DFT results

orthorhombic ordered Hf₀.₂₅Zr₀.₇₅O₂ in Pmm2, neutral Hf(Zr) defect (site 1 of 2), 24-atom cell, chemical potentials of the pure elements | SevenNet-0 (machine-learned potential) | formation energy: -0.6 eV
monoclinic TaWSi₄(100) surface in C2/m, d_slab = 8.0 Å | DFT-PBE | theoretical band gap: 0.0 eV
trigonal TaWSe₂Te₂ in P3m1, As(Te) defect (next to 3 Ta), 1/8 substitution | PBE+D3(BJ) | density of states within about 0.4 eV of the Fermi level: 0.472 states/eV per atom
tetragonal Mn₂FeNi(110) surface in P4/mmm, d_slab = 4.0 Å | DFT-PBEsol | density of states within about 0.2 eV of the Fermi level: 0.861 states/eV per atom | largest spin moment on one atom: 3.631 μB
HfTi2N3 in Immm, (001) surface, 13.9 Å film | RPBE | density of states within about 0.2 eV of the Fermi level: 0.375 states/eV per atom
tetragonal FeCoPtNi in P4/mmm, neutral Ni(Pt) defect, 32-atom cell, chemical potentials of the pure elements | PET-OMat-S (machine-learned potential) | formation energy: 0.2 eV
trigonal ordered Cd₀.₅Zn₀.₅S₀.₅Se₀.₅ in P3m1, neutral v(S) defect, 36-atom cell, chemical potentials of the pure elements | DFT (r2SCAN) (remark: doubtful: it includes the strain energy of another functional's geometry) | formation energy: 3.3 eV
hexagonal mercuric sulfide (HgS) in P6₃mc, (101̄0) surface plane, d_slab = 10.8 Å | revTPSS (remark: doubtful: the gap is so narrow that the bands may be crossed or inverted) | theoretical smallest direct gap: 0.024 eV; vs observed: bulk HgS (P3221): band gap 2.0 eV
KLaC2O6 in Pmn21 | DFT-PBE | theoretical band gap: 3.9 eV
Zn2STe in R3m, (11-20) surface, 8.1 Å film | DFT-PBEsol | ionization energy: 5.5 eV
rhombohedral ordered Mg₂Si₀.₅Ge₀.₅ in R3̄m | HSE06@PBE | theoretical smallest direct gap: 1.371 eV
tetragonal Ti₂ZrSnO₈ in I4̄ | DFT-PBEsol | formation energy: -2.8 eV per atom
rhombohedral ordered Cd₀.₄Zn₀.₆Se₀.₄Te₀.₆(112̄0) surface in R3m, d_slab = 4.4 Å | DFT-PBE | electron affinity: 3.5 eV
Pb2MoWO8 in I-4 | DFT-PBE | electron effective mass: 1.21 electron masses
cubic manganese(II) selenide (MnSe) in Fm3̄m, (001) surface plane, d_slab = 13.1 Å | RPBE (remark: not the ground state; doubtful: it includes the strain energy of another functional's geometry) | surface energy: 0.1 J/m²
tetragonal Nb₂RuPt(110) surface in P4/mmm, d_slab = 6.0 Å | DFT (LDA) | work function: 4.5 eV
ScGa3C3 in P-6m2, (11-20) surface, 3.4 Å film | DFT (r2SCAN) | mean distance to the nearest neighbour: 1.978 Å | distance between the film's outermost nuclei: 2.099 Å | shortest distance between two atoms: 1.927 Å
cotunnite-type SrH2 in Pnma | PBE+D3(BJ) | theoretical widest gap near the Fermi level: 3.078 eV | theoretical gap between filled and empty levels: 3.078 eV
hexagonal gadolinium(III) oxide(0001) surface, d_slab = 11.7 Å | DFT-PBEsol | ionization energy: 5.9 eV
D03 FeCo₃ | MACE-MPA-0 (machine-learned potential) | bulk modulus: 196 GPa
orthorhombic ordered Si₀.₅Ge₀.₅O₂ in Cmmm, neutral Ge(Si) defect, 24-atom cell, chemical potentials of the pure elements | DFT-PBE | formation energy: 3.1 eV
Ga8Te2SeS5 in P3m1 | PET-OMat-S+D3(BJ) (machine-learned potential) | shear modulus (Hill average): 17.99 GPa | Young's modulus (Hill average): 45.28 GPa | elastic constant C11: 89.19 GPa | elastic constant C12: 23.38 GPa | elastic constant C13: 11.59 GPa | elastic constant C33: 37.84 GPa
Ti8CN3 in Cmmm, (100) surface, 3.5 Å film | DFT (r2SCAN) | density of states within about 0.2 eV of the Fermi level: 0.971 states/eV per atom
In2GaAl3Sb6 in C2 | HSE06@PBE | theoretical band gap: 0.9 eV